At the PBE+D3(BJ) level, In4Se3S (space group P3m1) (P3m1 order with 17% unlike pairs) shows a unit-cell parameter a of 3.995 Å, a lattice constant c of 16.44 Å, a crystallographic density D<sub>x</sub> of 5.323 g/cm³ and an average nearest-neighbour interatomic distance of 2.628 Å. At the PBE level, HfZrTi2O8 (space group C222) shows a unit-cell parameter a of 5.537 Å, a unit cell dimension b of 10.22 Å, a lattice constant c of 5.537 Å, a crystallographic density D<sub>x</sub> of 5.231 g/cm³ and an average nearest-neighbour interatomic distance of 1.997 Å. According to PBE, Pb<sub>2</sub>HfTiO<sub>6</sub> (space group Pmm2) (+0.75% uniaxial deformation along [010]) has a unit-cell parameter a of 4.051 Å, a unit cell dimension b of 8.072 Å, a lattice constant c of 4.264 Å, a crystallographic density D<sub>x</sub> of 8.774 g/cm³, an average nearest-neighbour interatomic distance of 2.057 Å and a minimum first-shell distance around Ti of 1.766 Å. At the r2SCAN level, ThRh<sub>2</sub> (space group P6<sub>3</sub>/mmc) shows a unit-cell parameter a of 4.704 Å, a lattice constant c of 5.927 Å, a crystallographic density D<sub>x</sub> of 12.80 g/cm³, an average nearest-neighbour interatomic distance of 2.798 Å, a minimum first-shell distance around Rh of 2.716 Å and a maximum first-shell Rh–neighbour separation r<sub>max</sub> of 3.094 Å. Experimentally, it has a = 4.629, c = 5.849 Å (Ni2In type). At the PBE level, NiAs-type molybdenum mononitride (-1.5% uniaxial deformation along [0001]) shows a unit-cell parameter a of 2.867 Å, a lattice constant c of 5.604 Å, a crystallographic density D<sub>x</sub> of 9.153 g/cm³, an average nearest-neighbour interatomic distance of 2.169 Å, a minimum first-shell distance around N of 2.169 Å and a maximum first-shell N–neighbour separation r<sub>max</sub> of 2.169 Å. Experiment gives unstrained MoN (hexagonal) a density of 9.2 g/cm³ (298 K). According to PBEsol, LiNbO3-type magnesium metastannate (-2% uniaxial deformation along [0001]) has a unit-cell parameter a of 5.282 Å, a lattice constant c of 13.76 Å, a crystallographic density D<sub>x</sub> of 5.723 g/cm³, an average nearest-neighbour interatomic distance of 2.036 Å, a minimum first-shell distance around O of 2.035 Å and a maximum first-shell O–neighbour separation r<sub>max</sub> of 2.169 Å. At the PBEsol level, ScCdInO4 (space group R3m) (at 2.5 GPa) shows a unit-cell parameter a of 3.437 Å, a lattice constant c of 27.69 Å, a crystallographic density D<sub>x</sub> of 5.912 g/cm³, an average nearest-neighbour interatomic distance of 2.097 Å, a minimum first-shell distance around Cd of 2.155 Å and a maximum first-shell Cd–neighbour separation r<sub>max</sub> of 2.172 Å. According to PBE, GeHf<sub>2</sub>O<sub>6</sub> (space group C222) (+1% biaxial strain parallel to (100)) has a unit-cell parameter a of 5.990 Å, a unit cell dimension b of 10.29 Å, a lattice constant c of 6.636 Å, a crystallographic density D<sub>x</sub> of 4.267 g/cm³, an average nearest-neighbour interatomic distance of 1.854 Å and a minimum first-shell distance around Ge of 1.772 Å. At the PBEsol level, ordered Ta<sub>0.2</sub>Nb<sub>0.8</sub>N (space group P-6m2) shows a unit-cell parameter a of 2.932 Å, a lattice constant c of 14.30 Å, a crystallographic density D<sub>x</sub> of 9.711 g/cm³, an average nearest-neighbour interatomic distance of 2.214 Å, a minimum first-shell distance around Nb of 2.214 Å and a maximum first-shell Nb–neighbour separation r<sub>max</sub> of 2.222 Å. At the PBE+D3(BJ) level, ordered W<sub>0.25</sub>Mo<sub>0.75</sub>S<sub>2</sub> (space group P-6m2) (-1% biaxial strain parallel to (0001)) shows a unit-cell parameter a of 3.118 Å, a lattice constant c of 24.25 Å, a crystallographic density D<sub>x</sub> of 5.922 g/cm³, an average nearest-neighbour interatomic distance of 2.394 Å, a minimum first-shell distance around W of 2.400 Å and a maximum first-shell W–neighbour separation r<sub>max</sub> of 2.400 Å. According to PBEsol, B2 LaHg has a unit-cell parameter a of 3.842 Å, a crystallographic density D<sub>x</sub> of 9.941 g/cm³ and an average nearest-neighbour interatomic distance of 3.327 Å. Experimentally, it has a = 3.845 Å (CsCl type, 298 K). According to PBEsol, a nanosheet of boron nitride has a unit-cell parameter a of 2.504 Å, an average nearest-neighbour interatomic distance of 1.446 Å and a vertical height h between the lowest and highest atoms of 0.000 Å. According to PBEsol, La<sub>2</sub>Sb (space group I4/mmm) has a unit-cell parameter a of 4.572 Å, a lattice constant c of 18.01 Å, a crystallographic density D<sub>x</sub> of 7.049 g/cm³, an average nearest-neighbour interatomic distance of 3.277 Å, a minimum first-shell distance around Sb of 3.299 Å and a maximum first-shell Sb–neighbour separation r<sub>max</sub> of 3.370 Å. Measurements on it find a = 4.629, c = 18.098 Å (diffraction) and a density of 6.87 g/cm³ (298 K, X-ray density). According to PBEsol, antiperovskite Ca<sub>3</sub>PbO (at 2 GPa) has a unit-cell parameter a of 4.753 Å, a crystallographic density D<sub>x</sub> of 5.310 g/cm³, an average nearest-neighbour interatomic distance of 2.574 Å, a minimum first-shell distance around O of 2.377 Å, a maximum first-shell O–neighbour separation r<sub>max</sub> of 2.377 Å and a change in cell volume of -3.197 %. In experiments on Ca3PbO (antiperovskite, Pm-3m) at ambient pressure, a = 4.847 Å. At the PBE+U level, AgFeSnO<sub>4</sub> (space group Pmc2<sub>1</sub>) shows a unit-cell parameter a of 3.139 Å, a unit cell dimension b of 11.28 Å and a lattice constant c of 9.581 Å. According to PBEsol, Ba<sub>3</sub>Al<sub>2</sub>Si<sub>2</sub> (space group Immm) (+1% biaxial strain parallel to (010)) has a unit-cell parameter a of 4.302 Å, a unit cell dimension b of 4.973 Å, a lattice constant c of 20.04 Å, a crystallographic density D<sub>x</sub> of 4.044 g/cm³, an average nearest-neighbour interatomic distance of 2.944 Å and a minimum first-shell distance around Si of 2.542 Å. In the lab, Ba3Al2Si2 (Immm) shows a = 4.204, b = 5.081, c = 19.57 Å (diffraction, on the paper's own axes). At the r2SCAN level, Li<sub>5</sub>NCl<sub>2</sub> (space group R-3m) (+1.5% uniaxial deformation along [1-100]) shows a unit-cell parameter a of 3.660 Å, a lattice constant c of 28.50 Å, a crystallographic density D<sub>x</sub> of 1.819 g/cm³, an average nearest-neighbour interatomic distance of 2.186 Å, a minimum first-shell distance around Cl of 2.509 Å and a maximum first-shell Cl–neighbour separation r<sub>max</sub> of 2.591 Å. At the PBEsol level, Y<sub>2</sub>ScGaAlN<sub>5</sub> (space group Cm) (+1.5% uniaxial deformation along [100]) shows a unit-cell parameter a of 10.56 Å, a unit cell dimension b of 3.190 Å, a lattice constant c of 7.928 Å, a crystallographic density D<sub>x</sub> of 5.476 g/cm³, an average nearest-neighbour interatomic distance of 2.107 Å and a minimum first-shell distance around Ga of 1.965 Å. According to PBE+U, K<sub>3</sub>MgCo<sub>2</sub>F<sub>9</sub> (space group P4/mmm) has a unit-cell parameter a of 4.061 Å and a lattice constant c of 12.49 Å. According to PBE+U, Ag<sub>5</sub>FeF<sub>8</sub> (space group R-3m) has a unit-cell parameter a of 6.727 Å and a lattice constant c of 18.54 Å. According to rev-vdW-DF2, Sn4C3Ge (space group P3m1) (-1.2% biaxial strain in the (11-20) plane) has a unit-cell parameter a of 3.684 Å, a lattice constant c of 12.62 Å, a crystallographic density D<sub>x</sub> of 6.462 g/cm³, an average nearest-neighbour interatomic distance of 2.245 Å, a minimum first-shell distance around C of 2.190 Å and a maximum first-shell C–neighbour separation r<sub>max</sub> of 2.249 Å. According to PBE, ordered Ge<sub>0.625</sub>Si<sub>0.375</sub> (space group P3m1) (+1% uniaxial deformation along [11-20]) has a unit-cell parameter a of 3.990 Å, a lattice constant c of 13.06 Å, a crystallographic density D<sub>x</sub> of 4.100 g/cm³, an average nearest-neighbour interatomic distance of 2.424 Å, a minimum first-shell distance around Si of 2.359 Å and a maximum first-shell Si–neighbour separation r<sub>max</sub> of 2.451 Å. According to PBE, brizziite (sodium antimonate) has a unit-cell parameter a of 5.385 Å, a lattice constant c of 16.26 Å, a crystallographic density D<sub>x</sub> of 4.703 g/cm³, an average nearest-neighbour interatomic distance of 2.081 Å, a minimum first-shell distance around Sb of 2.015 Å and a maximum first-shell Sb–neighbour separation r<sub>max</sub> of 2.044 Å. In the lab, it shows a = 5.301, c = 15.932 Å (diffraction) and a density of 4.8 g/cm³ (powder, commercial grade, about 95% pure). At the PBEsol level, TiVO4 (space group P-421m) shows a unit-cell parameter a of 4.558 Å, a lattice constant c of 5.764 Å, a crystallographic density D<sub>x</sub> of 4.515 g/cm³, an average nearest-neighbour interatomic distance of 1.894 Å and a shortest V nearest-neighbor distance of 1.869 Å. At the PBE level, Mg<sub>14</sub>SiBi (space group Amm2) (-1.5% biaxial strain parallel to (001)) shows a unit-cell parameter a of 10.07 Å, a unit cell dimension b of 6.390 Å, a lattice constant c of 11.16 Å, a crystallographic density D<sub>x</sub> of 2.671 g/cm³, an average nearest-neighbour interatomic distance of 3.076 Å and a minimum first-shell distance around Mg of 2.999 Å. At the PBE+D3(BJ) level, InSbSeTe<sub>2</sub> (space group R3m) (-0.75% uniaxial deformation along [1-100]) shows a unit-cell parameter a of 4.164 Å, a lattice constant c of 28.71 Å, a crystallographic density D<sub>x</sub> of 6.566 g/cm³, an average nearest-neighbour interatomic distance of 2.892 Å, a minimum first-shell distance around In of 2.743 Å and a maximum first-shell In–neighbour separation r<sub>max</sub> of 3.073 Å. At the PBE level, BaPbSn2O6 (space group Pmm2) shows a unit-cell parameter a of 4.163 Å, a unit cell dimension b of 8.304 Å, a lattice constant c of 4.161 Å, a crystallographic density D<sub>x</sub> of 7.826 g/cm³ and an average nearest-neighbour interatomic distance of 2.200 Å. At the PBE level, Li<sub>4</sub>Au<sub>3</sub>Cu<sub>3</sub>Ge<sub>2</sub> (space group Cm) (+2.4% biaxial strain parallel to (010)) shows a unit-cell parameter a of 8.832 Å, a unit cell dimension b of 5.360 Å, a lattice constant c of 9.370 Å, a crystallographic density D<sub>x</sub> of 7.639 g/cm³, an average nearest-neighbour interatomic distance of 2.671 Å and a minimum first-shell distance around Ge of 2.503 Å. According to PBE, IrPtO<sub>4</sub> (space group Pmmm) (-1.5% biaxial strain parallel to (001)) has a unit-cell parameter a of 3.165 Å, a unit cell dimension b of 6.343 Å, a lattice constant c of 6.513 Å, a crystallographic density D<sub>x</sub> of 11.46 g/cm³, an average nearest-neighbour interatomic distance of 1.978 Å and a minimum first-shell distance around Pt of 1.968 Å. At the PBEsol level, ordered GaAs<sub>0.75</sub>Sb<sub>0.25</sub> (space group Pmm2) shows a unit-cell parameter a of 4.087 Å, a unit cell dimension b of 8.186 Å, a lattice constant c of 5.756 Å, a crystallographic density D<sub>x</sub> of 5.392 g/cm³ and an average nearest-neighbour interatomic distance of 2.475 Å. At the PBEsol level, ordered Ge<sub>0.8</sub>Si<sub>0.2</sub> (space group Imma) (-1.5% biaxial strain parallel to (001)) shows a unit-cell parameter a of 3.919 Å, a unit cell dimension b of 3.921 Å, a lattice constant c of 28.31 Å, a crystallographic density D<sub>x</sub> of 4.865 g/cm³, an average nearest-neighbour interatomic distance of 2.411 Å and a minimum first-shell distance around Si of 2.365 Å. At the PBE+D3(BJ) level, GaB<sub>5</sub>N<sub>4</sub>P<sub>2</sub> (space group Amm2) (at 1.5 GPa) shows a unit-cell parameter a of 6.317 Å, a unit cell dimension b of 2.813 Å, a lattice constant c of 15.09 Å, a crystallographic density D<sub>x</sub> of 2.994 g/cm³, an average nearest-neighbour interatomic distance of 1.569 Å and a minimum first-shell distance around P of 1.722 Å.